Simulation summary

* Be2 O8 P2 Pb1 [#14]: G0W0 with spin-orbit coupling computed band gap 7.01 eV
* Al3 Ga1 O6 [#8]: HSEsol computed band gap 5.80 eV; vs experiment: Al3 Ga1 O6 (alloy, R-3c): band gap = 7.88 eV (film, XPS energy-loss onset)
* B4 In3 O12 Tl1 [#167]: DFT-HSE06 computed band gap 3.88 eV
* Sr8Ag7Cu(AsO4)8 [C2]: an optimally tuned hybrid with spin-orbit coupling computed band gap 3.86 eV
* lithium borocarbide [#194]: an optimally tuned hybrid computed band gap 1.57 eV
* Ag1 Au1 S4 Si1 Zn1 [#82]: DFT-HSE06 computed band gap 2.39 eV
* Ti2W3N5 [Cm]: r²SCANh computed band gap 0.00 eV
* Zr3W2C4 [P-3m1]: DFT-r2SCAN computed band gap 0.00 eV
* erbium(II) chloride [#216]: DFT-HSE06 (remark: 4f levels left out) computed band gap 0.00 eV
* Mg7Cu8CdP8 [Pm]: DFT-HSE06 computed band gap 0.33 eV
* Be8 In1 Mg7 S16 [#1]: r²SCANh computed band gap 1.48 eV
* Al2 Mg1 N4 Si1 [#7]: DFT-HSE06 computed band gap 5.45 eV
* Mg2 O4 Pd1 [#8]: DFT-HSE06 computed band gap 1.90 eV
* Ba6 O9 S1 Si2 [#225]: DFT-HSE06 computed band gap 4.77 eV
* Tl4HfTiO10 [P21/m]: DFT-HSE06 computed band gap 1.72 eV
* In2 N4 W1 [#148]: DFT-HSE06 computed band gap 3.15 eV